First-principles data

In₂S₃ (C2/m, No. 12); r2SCAN; calculated band gap Eg 1.3 eV; vs expt.: In2S3 (β, I41/amd): band gap 2.0 eV
Al₂GaIn₃Sb₆ (P31m, No. 157), ε_biax = +1.5% in the (0001) plane, all other strains zero; PBE0-1/3; calculated band gap Eg 1.8 eV
AgSnZr (P6₃mc, No. 186); HSE06; calculated band gap Eg 0.0 eV
ordered Sr₀.₅Ca₀.₅O (I4₁/amd, No. 141); DD-PBE0; calculated band gap Eg 6.0 eV
ordered In₀.₅Al₀.₅N (R3̄m, No. 166); LDA; calculated band gap Eg 1.8 eV; vs expt.: In0.5Al0.5N (alloy, wurtzite, P63mc): optical gap 2.56 eV (film, sputtered on sapphire, degenerate n-type 10^20-10^21 cm-3, Burstein-Moss shifted)
Te (P3121), +1.5% shear strain between [0001] and [1-100]; HSE06; calculated band gap Eg 1.0 eV; vs expt.: Te (P3121): band gap 0.34 eV (at 10 K, by optical absorption, on a single crystal)
CsRb3Pd2Te4 (C2); SCAN; calculated band gap Eg 0.9 eV
Fe₂MnNi₃ (P4/mmm, No. 123); vdW-DF-C09; calculated band gap Eg 0.0 eV
BGa₃N₄ (P4̄3m, No. 215); HSE06; calculated band gap Eg 3.9 eV
Co₃Ni₂Pt (P4/mmm, No. 123); BEEF-vdW; calculated band gap Eg 0.0 eV
Ca₂HfS₄ (I4/mmm, No. 139); HSE06; calculated band gap Eg 0.7 eV
AsF₄ (P1, No. 1); evGW0@r2SCAN; calculated band gap Eg 9.0 eV
ZnO (I4/m); LDA; calculated band gap Eg 1.1 eV; vs expt.: ZnO (P63mc): band gap 3.2 eV (bulk)
CuNiSb₂ (P3̄m1, No. 164); HSE06; calculated band gap Eg 0.0 eV
Mg₃S₂Te₄Zn₃ (P3m1, No. 156); HISS; calculated band gap Eg 1.8 eV
HgSeTeZn (R3m, No. 160); HSE06; calculated band gap Eg 0.3 eV
AgAlS₂ (P3m1, No. 156); WC; calculated band gap Eg 1.8 eV; vs expt.: AgAlS2 (chalcopyrite, I-42d): band gap 3.13 eV
S₃Zr (P2₁/m, No. 11), -3.6% isotropic strain within the (001) plane; HSE06+D3(BJ); calculated band gap Eg 1.4 eV; vs expt.: unstrained S3Zr (monoclinic, P21/m): optical gap 2.17 eV (single crystal, optical transmission)
AgGaO₈Se₂ (C2/m, No. 12); PBEsol; calculated band gap Eg 0.8 eV
Pb₂SnSrTe₄ (P4/mmm, No. 123); HSE06; calculated band gap Eg 1.1 eV
Ga4SiGeSe2 (I-4); GAM; calculated band gap Eg 0.9 eV
AgCNS (C2/c); HSE06; calculated band gap Eg 3.5 eV; vs expt.: AgCNS (C2/c): band gap 3.4 eV (powder, nanostructure, diffuse reflectance)
Pt2PdAl (Fmmm); WC; calculated band gap Eg 0.0 eV
Zr3S2Se3Te (P3m1); HSE12s+SOC; calculated band gap Eg 0.0 eV